Simulation summary

- Nb5N6 [P63/mcm], +1.2% uniaxial strain along [11-20]: PET-OMAD-S (machine-learned potential) volume 11 Å³/atom; vs expt.: unstrained Nb5N6 (P63/mcm): volume = 11.02 Å³/atom (diffraction)